Relaxed structures from a DFT study of interstitial Ta in HfSiO4 (I41/amd)

They can include metastable forms and reference structures, such as a clean host or a free molecule. Learned potentials proposed many of the starting structures, and made any amorphous part.

A periodic cell (Hf42O168Si42Ta, charge -5), relaxed in r2SCAN with forces of up to 0.13 eV/Å left:
253
Lattice="-13.1625 0 5.9708 -6.5812 -13.1625 0 3.2906 3.2906 14.927" pbc="T T T"
O -4.481 -8.175 0.337
Si -3.304 -4.938 0.748
O -6.38 -10.211 0.96
O -3.272 -6.163 1.812
O -3.352 -3.738 1.835
O -10.186 -12.784 1.923
Si -7.5 -12.149 1.931
Si -6.569 -4.959 2.241
Hf -3.163 -1.634 2.32
O -1.092 -0.65 2.365
O -7.784 -8.271 2.637
O -5.365 -1.665 2.62
O -5.334 -8.233 2.674
O -5.362 -4.99 3.327
O -7.793 -4.947 3.314
O -11.998 -11.476 3.37
O -1.636 -2.558 3.37
O -7.884 -11.502 3.476
Si -6.572 -8.262 3.723
Hf -9.865 -4.951 3.728
Hf -3.256 -4.847 3.727
Si -6.548 -1.665 3.73
Hf -9.911 -11.537 3.776
O -9.838 -7.01 4.147
O -9.817 -2.883 4.125
O -9.899 -9.437 4.173
O -3.268 -6.971 4.153
O -3.289 -0.466 4.221
O -3.775 -2.93 4.292
O -13.145 -9.427 4.807
O -6.564 -9.447 4.834
O -13.162 -6.989 4.817
O -6.599 -7.03 4.799
O -6.598 -2.874 4.817
O -0.103 -0.509 4.82
O -6.543 -0.436 4.798
Hf -6.6 -11.571 5.148
Hf -13.108 -11.517 5.202
Si -9.859 -8.215 5.232
Hf -6.571 -4.947 5.218
Si -9.823 -1.675 5.215
Hf -13.165 -4.887 5.273
Si -3.362 -1.712 5.258
O -17.733 -11.539 5.471
O -15.21 -11.496 5.564
O -11.059 -11.521 5.628
O -11.073 -4.935 5.639
O -8.648 -4.935 5.644
O -2.083 -4.85 5.634
O -8.647 -11.499 5.721
O -4.529 -5.022 5.676
O -15.214 -8.278 6.311
O -11.063 -8.168 6.319
O -8.648 -8.234 6.314
O -4.489 -8.193 6.319
O -11.041 -1.799 6.27
O -2.117 -1.75 6.315
O -8.627 -1.608 6.297
O -4.521 -1.602 6.402
Si -9.88 -11.507 6.745
Hf -6.576 -8.254 6.706
Hf -13.124 -8.232 6.722
Si -9.865 -4.919 6.725
Si -3.297 -4.923 6.713
Hf -6.589 -1.619 6.747
Hf -13.041 -1.369 6.691
O -12.903 -10.237 7.122
O -13.134 -6.165 7.138
O -6.609 -6.169 7.129
O -13.209 -3.739 7.106
O -6.587 -3.726 7.132
O -6.39 0.396 7.125
O -0.01 0.405 7.134
Si -15.432 -11.46 7.18
O -6.582 -10.295 7.154
Ta -18.344 -11.796 7.418
O -16.47 -10.315 7.839
O -9.91 -10.284 7.818
O -9.859 -6.139 7.805
O -3.241 -6.139 7.782
O -9.86 -3.713 7.816
O -3.326 -3.72 7.81
O -3.314 0.441 7.824
O -9.805 0.451 7.824
Si -13.373 -11.49 8.156
Hf -16.451 -8.21 8.231
Hf -9.868 -8.212 8.223
Hf -3.271 -8.211 8.198
Si -13.164 -4.93 8.206
Si -6.595 -4.945 8.197
Hf -10.04 -1.617 8.232
Hf -3.321 -1.63 8.221
Si -0.025 1.63 8.2
O -14.359 -8.272 8.642
O -7.799 -8.229 8.614
O -5.36 -8.222 8.622
O -7.849 -1.596 8.641
O -1.241 -1.645 8.636
O -11.921 -8.178 8.664
O -12.101 -1.903 8.66
O -5.392 -1.681 8.676
O -12.028 -11.509 9.281
O -14.349 -5.098 9.309
O -5.373 -4.95 9.266
O -11.937 -4.93 9.291
O -7.805 -4.932 9.287
O -1.247 1.631 9.282
O 1.2 1.628 9.286
O -18.414 -11.521 9.463
O -14.355 -11.521 9.549
Hf -9.961 -11.501 9.69
Si -13.146 -8.22 9.732
Si -6.584 -8.23 9.696
Hf -9.883 -4.923 9.707
Hf -3.293 -4.907 9.67
Si -13.416 -1.74 9.661
Si -6.635 -1.639 9.717
Si -0.019 -1.65 9.704
Hf -16.466 -11.497 9.934
O -3.306 -6.978 10.048
O -9.867 -9.431 10.133
O -9.841 -7.001 10.131
O -3.294 -2.835 10.114
O -3.318 -0.406 10.127
O -16.426 -9.41 10.176
O -9.9 -2.871 10.15
O -9.942 -0.444 10.159
O -6.612 -9.459 10.75
O -13.133 -9.426 10.827
O -13.149 -7.012 10.816
O -6.612 -6.999 10.751
O -6.636 -2.868 10.788
O -6.585 -0.451 10.831
O -0.011 -0.434 10.784
O -12.991 -2.872 10.901
Si -3.308 -8.202 11.11
Si -16.431 -8.17 11.215
Si -9.866 -8.216 11.214
Hf -13.153 -4.902 11.204
Hf -6.598 -4.938 11.179
Si -9.899 -1.66 11.228
Si -3.3 -1.622 11.2
Hf -6.556 1.647 11.216
Hf -0.013 1.649 11.185
O -11.085 -4.975 11.631
O -8.663 -4.913 11.61
O -4.519 -4.86 11.55
O -2.077 -4.858 11.559
O -2.067 1.644 11.618
O 2.082 1.645 11.577
O -4.489 1.66 11.613
O -17.672 -11.531 11.738
O -15.229 -11.536 11.75
O -4.557 -8.23 12.112
O -15.219 -8.201 12.3
O -11.071 -8.212 12.29
O -8.652 -8.224 12.296
O -11.074 -1.621 12.346
O -8.665 -1.643 12.292
O -4.517 -1.638 12.273
O -2.075 -1.619 12.266
Si -3.3 -4.832 12.622
Hf -13.116 -8.221 12.713
Hf -6.585 -8.226 12.709
Si -9.867 -4.949 12.7
Hf -13.177 -1.661 12.653
Hf -6.589 -1.644 12.695
Hf 0.003 -1.64 12.69
Si -3.274 1.654 12.698
Si -9.876 1.633 12.791
O -6.633 -6.109 13.043
O -13.134 -10.297 13.134
O -6.554 -10.326 13.077
O -13.161 -6.152 13.114
O -13.158 -3.72 13.149
O -6.576 -3.704 13.11
O -6.554 0.42 13.134
O 0.034 0.419 13.093
O -3.305 -6.055 13.645
O -3.297 -3.645 13.719
O -16.452 -10.291 13.818
O -9.856 -10.295 13.776
O -9.834 -6.159 13.784
O -9.88 -3.729 13.776
O -3.31 0.428 13.762
O -9.868 0.419 13.855
Hf -3.287 -8.126 13.999
Hf -9.73 -8.238 14.235
Si -13.153 -4.945 14.197
Si -6.594 -4.939 14.169
Hf -9.888 -1.656 14.212
Hf -3.296 -1.629 14.2
Si -6.559 1.643 14.202
Si 0.02 1.636 14.187
O -5.381 -8.063 14.361
O -7.688 -8.285 14.646
O -14.352 -8.222 14.604
O -11.904 -8.219 14.614
O -11.95 -1.655 14.624
O -7.805 -1.659 14.607
O -5.37 -1.647 14.598
O -1.222 -1.647 14.584
O -5.375 -4.961 15.237
O -1.236 1.593 15.2
O -14.374 -4.938 15.262
O -11.934 -4.948 15.272
O -7.805 -4.924 15.253
O -7.788 1.636 15.264
O -5.345 1.638 15.281
O 1.226 1.665 15.271
Hf -3.287 -4.993 15.619
Si -13.128 -8.226 15.688
Hf -9.859 -4.946 15.685
Si -6.583 -1.662 15.68
Hf -9.873 1.644 15.703
Hf -3.238 1.646 15.702
Si -6.263 -8.316 15.785
O -16.439 -9.433 16.037
O -9.868 -9.44 16.104
O -9.844 -7.007 16.105
O -9.877 -2.871 16.1
O -3.285 -2.865 16.077
O -9.867 -0.443 16.118
O -3.29 -0.439 16.096
O -13.154 -9.455 16.747
O -13.149 -6.993 16.743
O -6.584 -0.44 16.749
O -6.64 -7.003 16.778
O -13.171 -2.866 16.757
O -6.571 -2.88 16.751
Si -9.89 -8.226 17.186
Hf -6.568 -4.999 17.165
Hf -13.157 -4.949 17.174
Si -9.868 -1.66 17.191
Hf -6.554 1.652 17.166
O -11.079 -4.929 17.585
O -8.654 -4.909 17.58
O -8.647 1.648 17.559
O -4.493 1.639 17.592
O -15.234 -8.171 18.102
O -11.118 -8.225 18.234
O -8.64 -1.67 18.247
O -11.092 -1.658 18.253
Si -9.869 1.637 18.64
Hf -13.217 -8.232 18.744
Si -9.864 -4.912 18.668
O -13.186 -6.128 19.056
O -13.135 -3.714 19.083
O -6.581 2.828 19.062
O -9.848 0.411 19.678
O -9.875 2.887 19.667
Si -13.145 -4.937 20.162
O -11.962 -1.646 20.564

A periodic cell (Hf42O168Si42Ta, charge -4, atomic moments summing to 0.7 μB), relaxed in r2SCAN with forces of up to 0.11 eV/Å left:
253
Lattice="-13.1625 0 5.9708 -6.5812 -13.1625 0 3.2906 3.2906 14.927" pbc="T T T"
O -4.479 -8.166 0.334
Si -3.3 -4.935 0.748
O -6.359 -10.18 0.966
O -3.269 -6.161 1.812
O -3.35 -3.739 1.839
O -10.171 -12.786 1.912
Si -7.509 -12.14 1.932
Si -6.567 -4.945 2.243
Hf -3.165 -1.638 2.327
O -1.078 -0.637 2.32
O -7.78 -8.258 2.633
O -5.362 -1.661 2.624
O -5.331 -8.223 2.67
O -5.361 -4.983 3.329
O -7.791 -4.934 3.317
O -1.583 -2.544 3.32
O -11.997 -11.478 3.368
O -7.889 -11.503 3.475
Si -6.569 -8.254 3.72
Hf -9.859 -4.942 3.732
Hf -3.259 -4.859 3.725
Si -6.547 -1.662 3.729
Hf -9.915 -11.53 3.777
O -9.897 -9.432 4.169
O -9.842 -7.002 4.151
O -3.266 -6.973 4.151
O -9.84 -2.872 4.153
O -3.275 -0.463 4.214
O -3.728 -2.921 4.274
O -13.149 -9.425 4.81
O -6.561 -9.444 4.827
O -13.162 -6.992 4.816
O -6.597 -7.026 4.799
O -6.588 -2.87 4.821
O -0.103 -0.49 4.812
O -6.548 -0.437 4.801
Hf -6.606 -11.559 5.157
Hf -13.114 -11.515 5.202
Si -9.86 -8.211 5.231
Hf -6.566 -4.946 5.221
Si -9.832 -1.65 5.228
Hf -13.162 -4.91 5.26
Si -3.345 -1.705 5.256
O -17.745 -11.538 5.47
O -15.216 -11.504 5.565
O -11.066 -11.519 5.627
O -11.076 -4.926 5.647
O -8.646 -4.938 5.643
O -2.074 -4.847 5.629
O -8.652 -11.494 5.719
O -4.521 -5.011 5.671
O -15.213 -8.27 6.314
O -11.066 -8.172 6.317
O -8.649 -8.232 6.314
O -4.488 -8.192 6.317
O -11.051 -1.694 6.3
O -2.099 -1.747 6.308
O -8.636 -1.615 6.321
O -4.508 -1.604 6.393
Hf -13.106 -1.497 6.647
Si -9.886 -11.507 6.744
Hf -13.126 -8.234 6.727
Hf -6.576 -8.249 6.706
Si -9.86 -4.93 6.722
Si -3.287 -4.918 6.71
Hf -6.567 -1.622 6.737
O -6.583 -10.293 7.148
O -12.945 -10.245 7.122
O -6.604 -6.164 7.127
O -13.135 -6.142 7.124
O -13.187 -3.709 7.119
O -6.585 -3.722 7.133
O -6.393 0.391 7.125
O -0.009 0.41 7.129
Si -15.458 -11.494 7.178
Ta -18.359 -11.716 7.431
O -16.478 -10.322 7.831
O -9.918 -10.285 7.816
O -9.858 -6.141 7.807
O -3.237 -6.135 7.778
O -9.851 -3.715 7.806
O -3.318 -3.715 7.807
O -9.878 0.425 7.798
O -3.314 0.44 7.819
Si -13.387 -11.504 8.161
Hf -16.447 -8.206 8.228
Hf -9.866 -8.218 8.222
Hf -3.269 -8.206 8.196
Si -13.159 -4.922 8.207
Si -6.589 -4.943 8.198
Hf -9.945 -1.666 8.249
Hf -3.304 -1.629 8.221
Si -0.026 1.633 8.199
O -14.358 -8.262 8.642
O -7.798 -8.228 8.615
O -5.359 -8.219 8.62
O -12.052 -1.744 8.619
O -7.829 -1.603 8.648
O -1.23 -1.643 8.63
O -11.923 -8.174 8.656
O -5.379 -1.677 8.669
O -12.036 -11.51 9.279
O -14.346 -5.091 9.303
O -11.927 -4.913 9.281
O -7.802 -4.928 9.285
O -5.367 -4.947 9.266
O -1.248 1.636 9.278
O 1.2 1.633 9.283
O -18.409 -11.528 9.469
O -14.363 -11.515 9.555
Si -13.384 -1.707 9.644
Hf -9.965 -11.502 9.687
Si -13.144 -8.213 9.731
Si -6.581 -8.228 9.695
Hf -9.873 -4.939 9.714
Hf -3.287 -4.903 9.667
Si -6.608 -1.637 9.724
Si -0.009 -1.647 9.698
Hf -16.458 -11.495 9.957
O -3.302 -6.975 10.047
O -9.87 -9.431 10.131
O -9.84 -7.004 10.132
O -9.886 -2.869 10.141
O -3.287 -2.832 10.112
O -3.313 -0.405 10.126
O -16.426 -9.41 10.174
O -9.896 -0.447 10.152
O -6.608 -9.456 10.753
O -13.132 -9.418 10.827
O -13.14 -7 10.811
O -6.608 -6.997 10.751
O -6.62 -2.866 10.789
O -6.575 -0.445 10.831
O -0.003 -0.431 10.778
O -12.949 -2.852 10.866
Si -3.306 -8.201 11.103
Hf -13.133 -11.507 11.221
Si -16.43 -8.171 11.215
Si -9.866 -8.22 11.216
Hf -13.145 -4.891 11.198
Hf -6.589 -4.935 11.181
Si -9.88 -1.657 11.229
Si -3.295 -1.621 11.199
Hf -0.018 1.65 11.179
O -11.076 -4.972 11.623
O -8.658 -4.913 11.607
O -4.512 -4.858 11.551
O -2.071 -4.858 11.562
O 2.08 1.641 11.581
O -4.487 1.664 11.611
O -2.067 1.65 11.616
O -17.669 -11.534 11.74
O -15.228 -11.53 11.757
O -4.549 -8.231 12.116
O -15.216 -8.199 12.297
O -11.069 -8.21 12.293
O -8.651 -8.225 12.296
O -11.061 -1.61 12.337
O -8.652 -1.649 12.296
O -4.51 -1.636 12.276
O -2.071 -1.619 12.267
Si -3.295 -4.835 12.623
Hf -13.163 -1.654 12.642
Hf -13.113 -8.212 12.714
Hf -6.587 -8.222 12.706
Si -9.861 -4.946 12.7
Hf -6.58 -1.639 12.701
Hf 0.004 -1.64 12.684
Si -3.273 1.659 12.697
Si -9.875 1.635 12.798
O -6.628 -6.106 13.043
O -13.132 -10.29 13.136
O -6.549 -10.325 13.082
O -13.155 -6.143 13.109
O -13.148 -3.713 13.13
O -6.57 -3.699 13.111
O -6.551 0.426 13.136
O 0.021 0.417 13.084
O -3.305 -6.06 13.645
O -3.292 -3.649 13.727
O -16.454 -10.288 13.82
O -9.855 -10.292 13.777
O -9.83 -6.155 13.783
O -9.875 -3.725 13.775
O -3.305 0.433 13.761
O -9.865 0.421 13.859
Hf -3.289 -8.13 13.98
Hf -9.735 -8.234 14.234
Si -13.148 -4.935 14.189
Si -6.589 -4.935 14.168
Hf -9.879 -1.655 14.213
Hf -3.291 -1.619 14.197
Si -6.558 1.65 14.204
Si 0.008 1.628 14.179
O -5.377 -8.058 14.358
O -7.685 -8.278 14.643
O -14.351 -8.217 14.603
O -11.902 -8.212 14.616
O -11.941 -1.653 14.616
O -7.798 -1.649 14.612
O -5.363 -1.639 14.604
O -1.216 -1.647 14.582
O -5.368 -4.956 15.237
O -1.232 1.598 15.207
O -14.368 -4.926 15.257
O -11.93 -4.939 15.267
O -7.798 -4.92 15.254
O -7.786 1.641 15.27
O -5.345 1.644 15.285
O 1.226 1.614 15.256
Hf -3.283 -4.951 15.615
Si -13.128 -8.221 15.688
Hf -9.855 -4.943 15.684
Si -6.576 -1.652 15.686
Hf -9.873 1.647 15.702
Hf -3.239 1.652 15.701
Si -6.271 -8.308 15.774
O -16.439 -9.433 16.036
O -9.867 -9.437 16.104
O -9.842 -7.003 16.105
O -9.869 -2.866 16.102
O -3.281 -2.853 16.079
O -9.862 -0.438 16.123
O -3.284 -0.43 16.096
O -13.153 -9.449 16.75
O -13.15 -6.989 16.746
O -6.634 -7.001 16.777
O -13.162 -2.86 16.755
O -6.568 -2.871 16.756
O -6.58 -0.433 16.762
Si -9.89 -8.222 17.184
Hf -6.566 -4.991 17.165
Hf -13.153 -4.942 17.169
Si -9.864 -1.656 17.191
Hf -6.552 1.66 17.172
O -11.076 -4.928 17.582
O -8.651 -4.91 17.582
O -4.494 1.637 17.595
O -8.647 1.657 17.571
O -15.237 -8.178 18.104
O -11.116 -8.22 18.236
O -11.085 -1.651 18.259
O -8.642 -1.659 18.259
Si -9.873 1.644 18.639
Hf -13.212 -8.224 18.74
Si -9.863 -4.916 18.666
O -13.176 -6.125 19.059
O -13.127 -3.709 19.081
O -6.568 2.841 19.065
O -9.85 0.431 19.707
O -9.897 2.878 19.691
Si -13.141 -4.931 20.16
O -11.951 -1.634 20.57

A periodic cell (Hf16O64Si16Ta, charge +3), relaxed in r2SCAN with forces of up to 0.27 eV/Å left:
97
Lattice="6.5812 -6.5812 5.9708 6.5812 6.5812 5.9708 -6.5812 -6.5812 5.9708" pbc="T T T"
O 1.251 -1.782 2.59
O -1.203 -2.056 2.709
Si 0.128 -1.907 3.708
Hf 3.345 1.635 3.722
O 3.288 -2.881 4.14
O 3.278 -0.448 4.124
O -0.204 -0.402 4.417
O 0.131 -2.894 4.931
Hf 0.007 -4.99 5.239
Si 3.287 -1.658 5.214
O -4.529 -5.002 5.641
O 2.085 -4.981 5.623
O -2.073 -4.923 5.632
O 4.552 -4.908 5.643
O 2.091 1.582 5.628
O 4.526 1.609 5.628
O 4.509 -1.678 6.29
O 2.05 -1.601 6.28
Hf 6.665 4.785 6.636
Si -3.294 -4.943 6.709
Si 3.297 -4.902 6.677
Hf 6.593 -1.61 6.676
Si 3.312 1.561 6.695
Hf 0.017 -1.722 6.822
O 6.714 -3.692 6.996
O 0.008 -6.167 7.114
O 6.591 0.404 7.128
O 6.601 2.802 7.086
O 0.01 -3.744 7.179
O 6.422 -6.169 7.423
O 3.361 -6.185 7.735
O -3.3 -6.154 7.798
O -3.291 -3.717 7.78
O 3.221 -3.724 7.788
O 3.334 0.376 7.787
O 3.271 2.762 7.781
Hf 3.153 -8.432 8.148
Hf -3.241 -8.236 8.199
Si -0.005 -4.977 8.216
Si 6.724 -4.696 8.205
Hf 3.318 -1.639 8.193
Si 6.597 1.612 8.208
O -1.215 -8.217 8.597
O 1.188 -8.2 8.592
O 5.391 -1.683 8.6
O 7.819 -1.674 8.617
O -1.193 -1.628 8.639
O 1.23 -1.618 8.641
Ta 5.067 -6.608 8.871
O 5.387 -4.584 9.213
O -1.206 -4.975 9.296
O 1.204 -4.991 9.299
O 7.841 -4.822 9.326
O 5.387 1.656 9.291
O 7.815 1.654 9.277
Si -0.017 -8.217 9.677
Si 0.017 -1.624 9.724
Si 6.6 -1.636 9.685
Hf 3.315 1.612 9.698
Hf 9.882 1.635 9.672
Hf 3.175 -4.771 9.766
O 3.208 -9.466 10.113
O 3.374 -7.002 10.118
O 9.943 -2.874 10.122
O 3.276 -2.793 10.113
O 3.34 -0.405 10.103
O 9.905 -0.433 10.122
O 0.007 -9.449 10.714
O 0.002 -7.023 10.775
O 0.032 -2.879 10.768
O 6.599 -2.834 10.8
O 6.592 -0.429 10.767
O 0.007 -0.441 10.853
Hf 0.018 -11.475 11.074
Si 3.305 -8.265 11.202
Hf 0 -4.982 11.194
Hf 6.65 -4.824 11.246
Si 9.918 -1.653 11.193
Si 3.318 -1.589 11.195
O 2.086 -4.909 11.621
O 4.532 -4.938 11.556
O 4.556 -8.267 12.241
O 8.669 -1.706 12.245
O 2.092 -8.185 12.26
O 2.096 -1.608 12.26
O 4.529 -1.635 12.265
O 11.121 -1.648 12.322
Si 3.331 -4.946 12.678
Hf 6.579 -1.634 12.668
O 6.589 -6.174 13.001
O 6.614 -3.734 13.092
O 3.323 -6.166 13.749
O 3.347 -3.726 13.748
Si 6.597 -4.989 14.134
Hf 3.301 -8.231 14.187
O 5.388 -4.983 15.222
O 7.809 -4.997 15.22

A periodic cell (Hf16O64Si16Ta, charge +1), relaxed in r2SCAN with forces of up to 0.40 eV/Å left:
97
Lattice="6.5812 -6.5812 5.9708 6.5812 6.5812 5.9708 -6.5812 -6.5812 5.9708" pbc="T T T"
O -1.264 -1.599 2.654
O 1.168 -1.606 2.659
Si -0.041 -1.528 3.718
Hf 3.243 1.633 3.717
O 3.284 -2.866 4.147
O 3.276 -0.449 4.178
O 0.033 -2.703 4.813
O -0.043 -0.333 4.797
Hf 0.173 -4.673 5.192
Si 3.287 -1.661 5.242
O -2.042 -4.405 5.5
O 4.565 -4.952 5.618
O -4.464 -4.924 5.613
O 2.161 -4.919 5.613
O 4.49 1.607 5.624
O 2.048 1.647 5.654
O 4.499 -1.665 6.328
O 2.069 -1.638 6.318
Si -3.191 -5.04 6.693
Si 3.361 -4.93 6.692
Hf 6.585 -1.654 6.67
Hf -0.019 -1.582 6.72
Si 3.283 1.627 6.71
Hf 6.498 4.933 6.734
O -0.213 -6.083 6.966
O 6.587 -6.147 7.137
O 0.078 -3.661 7.142
O 6.571 -3.711 7.101
O 6.602 0.403 7.131
O 6.451 2.846 7.161
O 3.305 -6.151 7.76
O -3.234 -3.78 7.783
O 3.317 -3.715 7.76
O 3.286 0.431 7.82
O 3.316 2.875 7.763
O -3.487 -6.167 7.922
Hf 3.258 -8.2 8.172
Si -0.053 -4.922 8.16
Si 6.566 -4.914 8.199
Hf 3.251 -1.662 8.171
Si 6.568 1.612 8.209
Hf -3.367 -8.233 8.282
O 7.816 -1.72 8.55
O -1.256 -8.191 8.562
O 1.164 -8.144 8.574
O -1.227 -1.635 8.604
O 1.197 -1.603 8.615
O 5.344 -1.604 8.721
O 1.184 -5.038 9.207
O 7.811 1.754 9.25
O -1.244 -4.942 9.258
O 5.331 -4.901 9.259
O 7.748 -4.862 9.312
O 5.381 1.463 9.358
Si -0.051 -8.205 9.666
Hf 3.262 -4.975 9.654
Si 6.668 -1.686 9.661
Si -0.021 -1.642 9.695
Hf 9.899 1.621 9.67
Hf 3.212 1.804 9.669
O 3.164 -9.339 10.015
O 3.125 -2.941 10.044
O 3.276 -6.974 10.105
O 9.855 -2.868 10.091
O 9.842 -0.437 10.089
O 3.098 -0.518 10.183
O -0.021 -9.435 10.731
O 6.842 -0.429 10.736
O -0.049 -7.015 10.771
O -0.019 -2.879 10.753
O 6.589 -2.837 10.794
O -0.006 -0.439 10.788
Ta 4.827 0.074 11.138
Hf 0.037 -11.522 11.19
Si 3.268 -8.196 11.168
Hf -0.039 -4.946 11.17
Hf 6.551 -4.902 11.188
Si 3.043 -1.848 11.191
Si 9.856 -1.652 11.162
O 2.028 -4.925 11.601
O 4.47 -4.907 11.583
O 4.405 -1.743 12.134
O 2.062 -8.235 12.243
O 4.495 -8.216 12.234
O 11.065 -1.634 12.245
O 1.957 -1.78 12.339
O 8.662 -1.678 12.275
Si 3.26 -4.941 12.671
Hf 6.626 -1.681 12.683
O 6.557 -6.128 13.092
O 6.55 -3.704 13.102
O 3.269 -6.167 13.741
O 3.297 -3.721 13.754
Hf 3.304 -8.283 14.134
Si 6.55 -4.924 14.171
O 5.349 -4.945 15.247
O 7.763 -4.911 15.244

A periodic cell (Hf16O64Si16Ta, charge +1), relaxed in r2SCAN with forces of up to 0.42 eV/Å left:
97
Lattice="6.5812 -6.5812 5.9708 6.5812 6.5812 5.9708 -6.5812 -6.5812 5.9708" pbc="T T T"
O -1.194 -1.743 2.676
O 1.258 -1.618 2.661
Si 0.037 -1.633 3.728
Hf 3.376 1.665 3.684
O 3.384 -0.455 4.038
O 3.138 -2.984 4.521
O -0.102 -0.396 4.778
O 0.153 -2.826 4.866
Hf -0.141 -5.018 5.186
Si 3.329 -1.531 5.215
O -2.169 -5.024 5.537
O 4.572 -5.134 5.593
O -4.542 -4.922 5.632
O 2.095 1.617 5.613
O 4.521 1.626 5.607
O 2.131 -5.21 5.721
O 4.493 -1.56 6.333
O 2.068 -1.306 6.269
Ta 1.607 -3.353 6.557
Si 3.458 -5.175 6.732
Si -3.313 -4.922 6.684
Hf 6.553 -1.66 6.716
Hf -0.256 -1.462 6.696
Si 3.308 1.641 6.688
Hf 6.585 4.909 6.692
O -0.477 -3.674 6.998
O 6.587 -6.187 7.13
O -0.032 -6.123 7.115
O 6.553 -3.745 7.113
O 6.596 0.417 7.145
O 6.618 2.861 7.123
O 3.402 -3.795 7.655
O -3.272 -6.136 7.752
O -3.285 -3.711 7.764
O 3.332 0.459 7.812
O 3.291 2.857 7.765
O 3.421 -6.252 7.892
Hf -3.281 -8.175 8.113
Hf 3.294 -8.289 8.234
Si 6.599 -4.955 8.203
Si 0.154 -4.829 8.159
Hf 3.332 -1.588 8.204
Si 6.604 1.649 8.203
O 1.16 -1.872 8.463
O -1.243 -8.259 8.608
O 1.205 -8.21 8.635
O 5.357 -1.669 8.629
O 7.781 -1.664 8.618
O -1.265 -1.56 8.639
O -1.125 -4.866 9.263
O 5.383 -4.917 9.293
O 7.832 -4.948 9.264
O 7.795 1.645 9.321
O 5.357 1.673 9.258
O 1.258 -5.087 9.415
Si -0.029 -8.234 9.697
Si -0.001 -1.69 9.655
Si 6.576 -1.674 9.696
Hf 3.266 1.636 9.666
Hf 9.882 1.595 9.71
Hf 3.316 -4.987 9.786
O 3.247 -9.463 10.115
O 3.258 -7.033 10.143
O 3.271 -2.879 10.056
O 9.872 -2.874 10.104
O 3.213 -0.458 10.067
O 9.832 -0.458 10.103
O 0.109 -0.45 10.701
O -0.045 -9.461 10.768
O -0.06 -7.042 10.799
O 0.009 -2.873 10.762
O 6.603 -2.872 10.776
O 6.555 -0.464 10.769
Si 3.274 -1.673 11.149
Hf 0.027 -11.536 11.165
Si 3.181 -8.248 11.189
Hf 0.027 -4.968 11.173
Hf 6.616 -4.9 11.177
Si 9.873 -1.667 11.194
O 4.518 -4.901 11.638
O 2.104 -4.91 11.661
O 11.109 -1.651 12.25
O 4.497 -1.645 12.223
O 1.985 -8.256 12.268
O 4.356 -8.189 12.286
O 2.084 -1.67 12.257
O 8.671 -1.648 12.287
Si 3.311 -4.901 12.736
Hf 6.596 -1.601 12.687
O 6.557 -6.055 13.095
O 6.603 -3.654 13.092
O 3.289 -6.135 13.793
O 3.305 -3.696 13.845
Hf 3.236 -8.228 14.189
Si 6.57 -4.852 14.173
O 5.354 -4.89 15.246
O 7.793 -4.904 15.236

A periodic cell (Hf16O64Si16Ta, charge -3), relaxed in r2SCAN with forces of up to 0.43 eV/Å left:
97
Lattice="6.5812 -6.5812 5.9708 6.5812 6.5812 5.9708 -6.5812 -6.5812 5.9708" pbc="T T T"
O -1.214 -2.115 2.567
O 1.203 -1.673 2.636
Si -0.045 -1.543 3.736
Hf 3.234 1.636 3.709
O 3.232 -2.86 4.102
O 3.267 -0.439 4.141
O -0.007 -2.862 4.796
O 0.311 -0.514 5.002
Hf 0.09 -4.988 5.219
Si 3.289 -1.67 5.205
O 4.526 -4.811 5.495
O -4.453 -4.962 5.613
O -2.027 -4.954 5.631
O 2.098 1.571 5.604
O 2.189 -5.005 5.676
O 4.537 1.602 5.654
O 4.538 -1.689 6.238
O 2.14 -1.716 6.341
Si -3.254 -4.952 6.701
Hf 0.057 -1.678 6.705
Hf 6.592 -1.662 6.709
Si 3.292 1.559 6.686
Hf 6.633 4.856 6.675
Si 3.516 -4.996 6.819
O 6.698 -6.257 6.993
O 0.014 -6.179 7.124
O 0.038 -3.767 7.113
O 6.666 -3.715 7.052
O 6.657 0.398 7.105
O 6.715 2.769 7.077
O -3.281 -6.169 7.777
O -3.276 -3.726 7.771
O 3.174 -3.691 7.794
O 3.275 0.365 7.773
O 3.24 2.755 7.771
O 2.916 -6.227 7.897
Hf 3.146 -8.4 8.224
Hf -3.33 -8.25 8.201
Ta 5.036 -6.545 8.245
Si -0.005 -4.964 8.206
Hf 3.321 -1.676 8.192
Si 6.62 1.596 8.2
Si 6.299 -4.627 8.394
O 5.371 -1.42 8.536
O 1.131 -8.286 8.639
O 7.771 -1.776 8.618
O -1.245 -1.714 8.616
O 1.214 -1.68 8.61
O -1.295 -8.239 8.652
O 7.796 -4.822 9.246
O 5.376 1.618 9.24
O -1.246 -4.965 9.258
O 1.168 -4.933 9.333
O 7.815 1.594 9.308
O 5.669 -3.536 9.498
Si -0.076 -8.269 9.708
Hf 3.291 -4.846 9.658
Si 6.503 -1.906 9.713
Si -0.013 -1.688 9.664
Hf 3.316 1.602 9.69
Hf 9.903 1.64 9.73
O 3.486 -7.077 10.035
O 3.226 -9.501 10.141
O 3.212 -2.811 10.108
O 9.851 -0.456 10.088
O 3.301 -0.412 10.132
O 9.92 -2.879 10.16
O 0.007 -0.461 10.701
O 6.509 -0.528 10.748
O 0 -9.48 10.765
O -0.017 -7.037 10.763
O -0.016 -2.895 10.764
O 7.048 -2.799 11.039
Hf 6.601 -4.928 11.102
Hf 0.039 -11.565 11.218
Si 3.344 -8.25 11.175
Hf 0.021 -4.978 11.185
Si 3.31 -1.629 11.193
Si 9.879 -1.633 11.205
O 2.108 -5.011 11.591
O 4.536 -4.931 11.555
O 2.107 -8.172 12.229
O 4.532 -1.699 12.248
O 4.536 -8.268 12.261
O 2.107 -1.656 12.27
O 8.72 -1.619 12.336
O 11.11 -1.525 12.282
Si 3.331 -4.969 12.658
Hf 6.612 -1.672 12.679
O 6.574 -6.198 13.143
O 6.549 -3.736 13.155
O 3.334 -6.185 13.738
O 3.296 -3.749 13.735
Hf 3.269 -8.243 14.177
Si 6.588 -4.974 14.185
O 5.371 -4.977 15.248
O 7.817 -4.968 15.263
